Task: estimate the PBE+D3(BJ) result for Mo1 Nb1 S2 Se2 (P3m1, no. 156) ((0001) plane strained biaxially by -0.8%).
Answer: atomic volume 18.9 A^3/atom

Task: estimate the PBE+D3(BJ) result for Ba2OTe (P3m1).
Answer: atomic volume 38.3 A^3/atom
As measured, Ba2OTe (P4/nmm) has a volume of 31.49 Å³/atom (200 K, diffraction).

Q: What does DFT (LDA) give for ordered AlP₀.₅As₀.₅ (P4̄m2, no. 115)?
A: The Debye temperature from elastic constants is 458.1 K.

Task: estimate the DFT-PBEsol result for Hf3TiN4 (C2/m) (+0.75% biaxial strain in the (010) plane).
Answer: electronic DOS in a window of about ±0.2 eV centered on the Fermi energy 0.372 states/eV per atom

Q: What does DFT-PBEsol give for As1 Nb3 P3 Ta1 (Pmm2, no. 25) (under uniaxial strain of +0.75% in the [100] direction)?
A: The a is 3.359 Å, the lattice parameter b is 3.350 Å, the c is 11.35 Å, the ρ_calc is 8.159 g/cm^3, the nearest-neighbor distance averaged over all atoms is 2.528 Å and the smallest first-neighbour distance of tantalum is 2.519 Å.

Task: estimate the PET-OMat-S (machine-learned potential) result for Ga1 In1 O3 (R3̄, no. 148) (under uniaxial strain of +0.5% in the [11̄00] direction).
Answer: strain energy Es 0.182 meV per atom and stress along the uniaxial loading direction (positive for tension) 1.012 GPa

Q: What does PBE+D3 give for ZnGeP2 (Pna21)?
A: The reciprocal of the direction-averaged inverse hole effective mass is 0.224 m_0.
When ZnGeP2 (I-42d) is measured, the hole mass is 0.5 m_e (260 to 430 K, transport).

Q: What does GLLB-SC give for O5 Ta2 (Cmmm, no. 65) ([100] axis strained by +1.6%, remaining dimensions unchanged)?
A: The reciprocal of the direction-averaged inverse hole effective mass is 2.446 m_0.

Task: estimate the rev-vdW-DF2 result for I6 Pb1 Sn1 (R3, no. 146) (under uniaxial strain of -2.4% in the [112̄0] direction).
Answer: reciprocal of the direction-averaged inverse hole effective mass 0.889 m_0, strain energy Es 1.096 meV per atom and stress along the uniaxial loading direction (positive for tension) -0.350 GPa

Q: What does DFT-PBE give for Mg1 Ni1 O2 (R3̄m, no. 166)?
A: The E_f is -1.62 eV/atom.

Task: estimate the DFT-r2SCAN result for Bi1 Cd2 (P6₃/mmc, no. 194) (remark: doubtful: it includes the strain energy of another functional's geometry).
Answer: E_f 0.15 eV/atom

Task: estimate the DFT (LDA) result for Mg6S2Se3Te (P3m1).
Answer: ρ_calc 3.163 g/cm^3, nearest-neighbor distance averaged over all atoms 2.501 Å, a 4.163 Å, c 20.09 Å and Mg-site bond length averaged over the 4 nearest neighbours 2.541 Å